Computed values

Compound, Symmetry, System, Method, Result, lab value
Ni₃GeSi₂, "Pm, No. 6", +2% uniaxial strain parallel to [001], SevenNet-0 (machine-learned potential), volume 12.3 Å³ per atom, -
MnSi, P63/mmc, -, GGA-PBE, volume 17.1 Å³ per atom, MnSi (P213): volume 11.82 Å³/atom (diffraction)
NbNiSi4, F222, at 2 GPa, optB88-vdW, density of states within about 0.2 eV of the Fermi level 0.732 states/eV per atom, -
Y₂VN₂O₂, "P6̄m2, No. 187", under 2.5 GPa pressure, HSE, computed band gap 0.00 eV, -
clinopyroxene MgGeO₃, -, -, rigid-ion Morse (force field), volume 11.6 Å³ per atom, "volume 10.88 Å³/atom (293 K, diffraction)"
Al₄N₃F₃, "C2, No. 5", (001) in-plane biaxial strain of +1%, HSE06@PBE, computed band gap 4.21 eV, -
3R-MoS₂, "R3m, No. 160", (0001) in-plane biaxial strain of -0.75%, SevenNet-l3i5+D3(BJ) (machine-learned potential), lowest optical phonon at the zone centre (negative if imaginary) 249.4 cm⁻¹, -
SnBi₄Te₇, "P3̄m1, No. 164", (0001) in-plane biaxial strain of -0.75%, rev-vdW-DF2, "energy relative to the unstrained cell 0.748 meV/atom; mean in-plane stress, positive in tension -0.470 GPa", -
ordered In₀.₅Ga₀.₂₅Al₀.₂₅P, "P4̄m2, No. 115", (001) in-plane biaxial strain of +0.5%, GGA-PBEsol, mean electron effective mass 0.12 electron masses, -
CoPd2Ni3, Amm2, -2.4% biaxial strain in the (001) plane, PET-OMat-S (machine-learned potential), volume 12.2 Å³ per atom, -
orthorhombic CrB, -, +1% uniaxial strain parallel to [010], r²SCAN, lattice constant a 2.896 Å; lattice constant b 7.872 Å; lattice constant c 2.896 Å; density 6.317 g/cm³; mean distance to the nearest neighbour 1.958 Å; shortest distance from B to its first shell of neighbours 1.771 Å, "CrB (Cmcm): a = 2.967, b = 7.868, c = 2.931 Å (Guinier-Hägg X-ray diffraction, on the paper's own axes); unstrained CrB (Cmcm): density 6.14 g/cm³"
rutile HfO₂, -, +2% uniaxial strain parallel to [110], HSE03, computed band gap 5.19 eV, unstrained HfO2 (phase not stated): band gap 5.5 eV
Hf₅Ge₃, "P6₃/mcm, No. 193", (101̄0) in-plane biaxial strain of -0.5%, AM05, density of states within about 0.4 eV of the Fermi level 0.486 states/eV per atom, -
ordered Sc₀.₂₅Ga₀.₅Al₀.₂₅N, "Pm, No. 6", -, PET-OMAD-S+D3(BJ) (machine-learned potential), bulk modulus 178 GPa, -
Sr2TiSnO6, P4/mmm, -, GGA-PBE, formation energy -2.66 eV per atom, -
ordered In₀.₅Al₀.₅P₀.₅Sb₀.₅, "Pmm2, No. 25", strained +3% in shear between [010] and [100], MACE-MPA-0 (machine-learned potential), lowest optical phonon at the zone centre (negative if imaginary) 66.19 cm⁻¹, -